Formula	Symmetry	Case	measured	Method	Remark	Result
W3Si5C8	Cm, monoclinic	neutral vacant tungsten site (Va(W)) (site 3 of 3), 32 atoms per supercell	-	DFT-HSE06	-	density of states within about 0.4 eV of the Fermi level 0.120 states/eV per atom
Ba2As	Pnma, orthorhombic	-	-	DFT-r2SCAN	-	lattice constant a 8.174 Å; lattice constant b 5.018 Å; lattice constant c 10.82 Å
KRhSe2	P-3m1	-	-	DFT-PBEsol	-	elastic constant C13 33.71 GPa; elastic constant C33 85.04 GPa; elastic constant C44 27.17 GPa; Poisson's ratio (Hill average) 0.276; longitudinal speed of sound in a polycrystal 4.253 km/s; transverse speed of sound in a polycrystal 2.367 km/s
NaCoCaBaN	Imma, orthorhombic	-	-	DFT-HSE06	doubtful: the cell and its end members may not have kept one structure	energy of mixing from Ba2CoNaN and Ca2CoNaN in the P4/mmm structure 50.69 meV/atom
CrCo5Ga4	P4/mmm	(110) surface, 8.0 Å film	-	DFT-HSE06	-	calculated band gap 0.00 eV
rutile TiO2	P42/mnm, tetragonal	bromine substitutional on oxygen (Br(O)), Br doping level: 12.5%	-	DFT-r2SCAN	-	lattice constant a 4.933 Å; lattice constant c 2.966 Å; mean distance from the doped site to its 3 nearest neighbours 2.504 Å; change in volume per atom 14.24 %
ZnLaCa	I4mm, tetragonal	neutral vacant calcium site (Va(Ca)), 27 atoms per supercell	-	DFT-HSE06	-	density of states within about 0.4 eV of the Fermi level 0.894 states/eV per atom
TcCs2Br4I2	I4/mmm, tetragonal	neutral vacant iodine site (Va(I)), 36-atom simulation cell, with respect to the elemental phases	-	DFT-PBEsol	doubtful: a missing or small moment may come from starting with too little spin, or none	defect formation energy 0.84 eV
La2Ir2RhHg	C2/m	-	-	HSE12s	-	density of states within about 0.4 eV of the Fermi level 0.534 states/eV per atom; energy of mixing from La2Rh3Hg and La2Ir3Hg in the R-3m structure 0.468 meV/atom
NbTaTi4P2	Amm2, orthorhombic	-	-	MACE-MPA-0 (machine-learned potential)	-	bulk modulus 178 GPa
SnZn2GeO6	R3, rhombohedral	-	-	SevenNet-l3i5+D3(BJ) (machine-learned potential)	-	volume 10.6 Å³ per atom
Nb2TiCN2	I4/mmm, tetragonal	-	-	r2SCAN+SOC	-	density of states within about 0.2 eV of the Fermi level 0.333 states/eV per atom
Mg4Ag5AuInHg	P2/m	-	-	GAM	-	volume 19.9 Å³ per atom
Cu3AsS3Se	Cm, monoclinic	-	-	DFT-HSE06	-	density of states within about 0.4 eV of the Fermi level 0.008 states/eV per atom
Pt3Pd5Ru	Imm2, orthorhombic	-	-	DFT (LDA)	-	spin polarisation near the Fermi level 0.47 %
CsC	Pnma, orthorhombic	boron substitutional on carbon (B(C)) (6-fold site), sublattice concentration 1/16	-	DFT-PBEsol	doubtful: the cell isn't fully relaxed	net spin moment of the cell 1 μB; largest spin moment on one atom 0.169 μB
LaCoGeN	P4/nmm	-	-	DFT-r2SCAN	-	volume 15.9 Å³ per atom
RaAg2SiSe4	I222	(001) surface, 8.4 Å film	-	DFT-PBEsol	-	electron affinity 3.60 eV
SnSi5Ge6	P2	neutral Sn-on-Ge antisite (next to 4 Si), 24-atom cell	-	DFT-r2SCAN	-	calculated widest gap near the Fermi level 0.545 eV; calculated gap between filled and empty levels 0.545 eV
ordered Hf0.6Ti0.4Se2	C2/m, monoclinic	-	-	HSE06+D3	-	calculated band gap 0.58 eV
Mg4Rh3Cu	I4/mmm	-	-	DFT-HSE06	-	calculated band gap 0.00 eV
CuBC4N4	P-43m, cubic	manganese substitutional on copper (Mn(Cu)), sublattice concentration 1/4	-	r2SCAN+rVV10	doubtful: the run may have ended in a false, metastable or unconverged electronic or spin state	substitution energy 0.01 eV
Bi2InAlSc8N4	Imm2, orthorhombic	-	-	DFT-PBEsol	-	volume 16.8 Å³ per atom
MgCu2	P63/mmc	-	-	DFT-r2SCAN	-	density of states within about 0.4 eV of the Fermi level 0.358 states/eV per atom
stannite HgCu2GeS4	-	lead substitutional on copper (Pb(Cu)), sublattice concentration 1/8	-	PBEsol+D3(BJ)	doubtful: it includes the strain energy of another functional's geometry	substitution energy 1.72 eV
Ni3Ba	P63/mmc, hexagonal	strontium substitutional on barium (Sr(Ba)), sublattice concentration 1/8	-	DFT-r2SCAN	-	lattice constant a 4.078 Å; lattice constant c 10.58 Å; mean distance from the doped site to its 2 nearest neighbours 2.828 Å; change in volume per atom -0.799 %
Y4AlS3	Cmmm	P substituting for S (site 2 of 2), 1 in 12	-	DFT-r2SCAN	-	lattice constant a 8.192 Å; lattice constant b 11.42 Å; lattice constant c 3.905 Å; mean distance from the doped site to its 6 nearest neighbours 2.808 Å; change in volume per atom 0.552 %
Pd3C	P6322	-	-	DFT-HSE06	-	density of states within about 0.4 eV of the Fermi level 0.303 states/eV per atom
Cd3Hg2S4Se	I-4m2	(100) surface, 6.3 Å film	-	DFT-HSE06	-	calculated band gap 1.83 eV
Sr2Zr2Sb2OF2	I4/mmm	(100) surface, 6.5 Å film	-	DFT-r2SCAN	-	density of states within about 0.2 eV of the Fermi level 0.367 states/eV per atom
Pt2Th	I4/mmm, tetragonal	-	a = 4.157, c = 14.368 Å	DFT-r2SCAN	-	lattice constant a 4.180 Å; lattice constant c 14.48 Å; density 16.34 g/cm³; mean distance to the nearest neighbour 2.905 Å; shortest distance between two atoms 2.872 Å
BiInMg2	Pmmn, orthorhombic	-	-	DFT-r2SCAN	-	volume 25.1 Å³ per atom